Calculated properties

We ran r2SCAN+U on CoVO₃ in P1̄, triclinic and found that its mean atomic volume is 10.1 Å3/atom.

We ran r2SCAN on CaZnGa in P63/mmc and found that its ρ is 4.57 g/cm^3, its E_coh per atom is 2.59 eV atom⁻¹ and its density of states at the Fermi energy is 0.42 per eV per atom.

Measurements on ZnSb (Pbca) find a density of 6.383 g/cm³. When ZnSb in P4/nmm, tetragonal is calculated with r2SCAN+rVV10, the ρ is 6.76 g/cm^3, the formation energy ΔE_cp relative to the most competing phases is 146 meV atom⁻¹, the E_coh per atom is 2.15 eV atom⁻¹ and the density of states at the Fermi energy is 0.39 per eV per atom.

When GaZrF₅ in P4mm, tetragonal is calculated with HSE06, the theoretical band gap is 5.17 eV.

We ran r2SCAN+U on KMn₅O₁₀ in I4/m, tetragonal and found that its mean atomic volume is 10.9 Å3/atom.

When orthorhombic BaCl₂(001) surface is calculated with r2SCAN, the surface energy σ is 0.31 J m⁻².

When MgCd (Pmma) is measured, the volume is 21.31 Å³/atom (diffraction). When MgCd in P-6m2 (no spin) is calculated with r2SCAN, the mean atomic volume is 21.5 Å3/atom.

We ran PBE on CaIr₄B₄ in P4₂/n, tetragonal and found that its mean atomic volume is 12.9 Å3/atom.

We ran PBE+D3 on ordered AsCl₆Br in P1̄, triclinic and found that its heat of formation is -0.45 eV atom⁻¹.

We ran r2SCAN on Cu₂OF₂ in Fddd, orthorhombic and found that its mean atomic volume is 14.6 Å3/atom.

We ran r2SCAN on Np₂Ir₂Si in I4/mmm, tetragonal and found that its net spin moment is 0.00 Bohr magnetons per atom.

We ran r2SCAN on U4C2N in R-3m and found that its mean atomic volume is 16.0 Å3/atom.